DFT results

DFT-HSE06 gives BaRh2Zn3 (space group P6/mmm) a volume per atom of 19.2 A^3/atom.
DFT-r2SCAN predicts that Au3InSc4 (space group R-3m, rhombohedral) (at 1.5 GPa) (remark: without LO-TO splitting) has an ω_max(Γ) of 225 1/cm.
DFT-PBEsol predicts that CaGeTe2 (space group R-3m, rhombohedral) (at 2 GPa) has a volume per atom of 27.6 A^3/atom.
PET-OMAD-S (machine-learned potential) predicts that MgCdSe2 (space group P-4m2) has a shear modulus (VRH average) of 13.18 GPa, a Young's modulus (Voigt–Reuss–Hill average) of 36.31 GPa, a highest phonon frequency at q = 0 for the cell used in the calculation of 279.2 1/cm, a MgSe–CdSe mixing energy (F-43m endmembers as reference) of 2.535 meV atom⁻¹, a ν (Hill average) of 0.377 and a polycrystalline longitudinal sound velocity of 3.850 km s⁻¹.
DFT-HSE06 gives GeIrPt (space group P-62m, hexagonal) a volume per atom of 15.0 A^3/atom.
DFT-PBEsol gives sodium peroxide (space group P-6m2, hexagonal) a volume per atom of 12.6 A^3/atom. In the lab, NaO (P-62m) shows a volume of 12.40 Å³/atom (diffraction).
HISS predicts that Ga2MgSc (space group P4/mmm, tetragonal) has a lowest ω_opt(Γ) (< 0 if imaginary) of 113.7 1/cm.
r²SCAN+D3(BJ)-ATM predicts that Ba2La2O2SSe2 (space group C2/m, monoclinic) has a CBM effective mass of 0.70 mₑ.
r²SCAN+SOC gives BiIn2P (space group P3m1, trigonal) a volume per atom of 31.8 A^3/atom.
r²SCAN+D3(BJ) gives 1T-vanadium diselenide (+2% uniaxial strain along [0001], other dimensions held) an avg. NN distance r_NN of 2.492 Å, a minimum distance from V to its nearest neighbors of 2.492 Å and a longest center-to-vertex distance in the V coordination polyhedron of 2.492 Å.
DFT (LDA) predicts that Cu2Ga2Sn (space group P-3m1, trigonal) has a volume per atom of 16.7 A^3/atom.
DFT-r2SCAN predicts that NSnTi2 (space group R3m, rhombohedral) has a mean density of states in a window of roughly ±0.2 eV centred on E_F of 0.574 states/eV per atom, an average v_F of 3.850 10⁵ m/s, a direction-averaged Drude plasma frequency of 4.529 eV, a Drude ħω_p (ab-plane component) of 5.207 eV, a bare c-axis plasma frequency ω_p,c of 2.705 eV and an orientation-averaged ρλ product of 12.33 10⁻¹⁶ Ω m².
PET-OMat-S (machine-learned potential) predicts that Lu2NS (space group P63/mmc) has a shear modulus (VRH average) of 85.31 GPa, a Young's modulus (Voigt–Reuss–Hill average) of 207.7 GPa, a single-crystal elastic constant C11 of 230.8 GPa, a single-crystal elastic constant C12 of 62.22 GPa, a single-crystal elastic constant C13 of 71.97 GPa and a single-crystal elastic constant C33 of 229.4 GPa.
PET-OMat-S (machine-learned potential) gives BaMgSe4Zr (space group P4/nbm, tetragonal) (+0.8% biaxial strain in the (001) plane) a lowest ω_opt(Γ) (< 0 if imaginary) of 35.37 1/cm.
MACE-MPA-0 (machine-learned potential) predicts that PtPbAsO6 (space group P312) has a single-crystal elastic constant C44 of 31.17 GPa, a ν (Hill average) of 0.259, a polycrystalline longitudinal sound velocity of 4.112 km s⁻¹, an isotropic aggregate V_S of 2.345 km s⁻¹ and a θ_D^el of 322.9 K.
DFT-r2SCAN predicts that Ge2Si3Sn (space group I-4m2, tetragonal) (at 1 GPa) has a lowest ω_opt(Γ) (< 0 if imaginary) of 69.23 1/cm, a mean κ_lat (T = 300 K) of 30.36 W m-1 K-1, an in-plane (⊥ c) lattice thermal conductivity at room temperature of 35.56 W m-1 K-1 and a direction-averaged lattice contribution to the thermal conductivity at room temperature with every element isotopically pure of 33.91 W m-1 K-1.